compound & space group & case & method & remark & result & experiment \\
\hline
hexagonal CuSrP & No. 194 & - & HSE06 & - & volume 20.9 Å^3/atom & - \\
tetragonal In₂SrSe₄ & No. 97 & - & r2SCAN+rVV10 & - & volume 28.9 Å^3/atom & - \\
tetragonal AlIr₂LaSi & No. 129 & - & PBE & - & magnetic moment per atom 0.00 μ_B/atom & - \\
monoclinic Hf₂BiKO₆ & No. 11 & - & PBE & - & computed energy band gap 3.42 eV & - \\
tetragonal CdMn₃Na₄As₄ & No. 111 & - & r2SCAN & - & volume 21.4 Å^3/atom & - \\
NaFeO2 & P41212 & - & r2SCAN+U & - & maximum local magnetic moment 3.70 μB; magnetisation μ_0M 0.00 T; energy gain of the FM state over the most stable alternative spin configuration -289 meV per magnetic atom & NaFeO2 (R-3m): saturation moment per atom 1.25 μB (in a saturating field, pulsed-field magnetization to 25 T); NaFeO2 (β, Pna21): ordered moment 4.2 μB (for Fe, 290 K) \\
cubic Ru₇U₄Si₆ & No. 229 & - & PBE & - & mass density 11.09 g/cm3; ΔE vs. competing phases -19 meV per atom; E_coh per atom 6.51 eV/atom; total density of states (TDOS) at E_F 1.11 per eV per atom & - \\
Ti2Nb2Cu3 & P6/mmm & - & PBEsol & - & formation energy from the elements -0.03 eV/atom & - \\
tetragonal PdRe₂Ta₁₄Se₂ & No. 139 & - & r2SCAN+rVV10 & - & transport spin polarisation P_t (negative for minority spin) 0.0 % & - \\
cubic CuAgCs₂F₆ & No. 225 & - & HSE06 & - & formation energy from the elements -2.07 eV/atom & - \\
monoclinic Co₃F₈ & No. 12 & - & r2SCAN+U & - & volume 11.9 Å^3/atom & - \\
triclinic PdSBr₂ & No. 2 & - & r2SCAN+rVV10 & - & volume 24.9 Å^3/atom & - \\
cubic Sn₂Cd₃K₂ & No. 199 & NSP calculation & r2SCAN & - & volume 37.3 Å^3/atom & - \\
NbOF3 & I4 & - & r2SCAN+rVV10 & - & mass density 4.11 g/cm3; ΔE vs. competing phases 37 meV per atom; E_coh per atom 5.71 eV/atom & - \\
MgNi2Pb & Fm-3m & - & r2SCAN & - & magnetic moment per atom 0.00 μ_B/atom & - \\
orthorhombic SnAu₂BaS₅ & No. 20 & - & r2SCAN & - & volume 24.8 Å^3/atom & - \\
orthorhombic Os₄MgYB₄ & No. 22 & NSP calculation & r2SCAN & - & mass density 10.76 g/cm3; E_coh per atom 6.61 eV/atom; total density of states (TDOS) at E_F 0.601 per eV per atom & - \\
tetragonal BaTl₄Te₃ & No. 130 & - & r2SCAN+rVV10 & - & volume 35.4 Å^3/atom & - \\
UO2Br2 & Pnma & - & r2SCAN+rVV10 & - & volume 22.7 Å^3/atom & - \\
tetragonal GaFeMn₂C & No. 123 & - & PBE & - & formation energy from the elements -0.09 eV/atom & - \\
monoclinic Ga₂CuCoSc₂ & No. 11 & - & PBE & - & volume 16.2 Å^3/atom & - \\
tetragonal BeClF & No. 76 & - & r2SCANh & - & formation energy from the elements -2.56 eV/atom & - \\
Rb2MnTe2 & Ibam & - & r2SCAN+rVV10 & - & computed energy band gap 2.65 eV & - \\
tetragonal K₃RbCl₄ & No. 87 & - & r2SCAN+rVV10 & - & mass density 2.14 g/cm3; ΔE vs. competing phases 37 meV per atom; E_coh per atom 3.36 eV/atom & K0.75Rb0.25Cl (alloy, rock salt, Fm-3m): density 2.218 g/cm³ (300 K, X-ray density) \\
orthorhombic PdCsCl₃ & No. 72 & - & HSE06 & - & computed energy band gap 3.07 eV & - \\
cubic ScCs₃Cl₆ & No. 225 & - & r2SCAN+rVV10 & - & formation energy from the elements -2.43 eV/atom & - \\
monoclinic BiLi₅O₄ & No. 5 & - & r2SCAN & - & magnetic moment per atom 0.00 μ_B/atom & - \\
rhombohedral NiMnB₂O₆ & No. 148 & - & r2SCAN & - & maximum local magnetic moment 2.48 μB; magnetisation μ_0M 0.14 T; energy gain of the FM state over the most stable alternative spin configuration -21 meV per magnetic atom & - \\
B-Ho₂O₃ & - & - & HSE06 & 4f levels left out & computed direct band gap 5.91 eV & Ho2O3 (Ia-3): band gap 5.3 eV \\
high-temperature hexagonal Al₂BaO₄ & - & - & HSE06 & - & formation energy from the elements -3.17 eV/atom & Al2BaO4 (P63): formation enthalpy -2327.6 kJ/mol (298 K) \\
tetragonal BeSrF₄ & No. 125 & - & PBE & - & magnetic moment per atom 0.00 μ_B/atom & - \\
rhombohedral KSbB₂O₆ & No. 148 & - & r2SCAN & - & formation energy from the elements -2.22 eV/atom & - \\